Calculated properties

formula; space group; experimental value; functional; remark; result
cubic zinc telluride; -; band gap = 2.26 eV; HSEsol; -; calculated band gap 1.86 eV
NaLiNb2O6; R3m; -; DFT (LDA); doubtful: it includes the strain energy of another functional's geometry; enthalpy of mixing ΔH_mix from the R3m end members NaNbO₃ and LiNbO₃ 1.041 meV per atom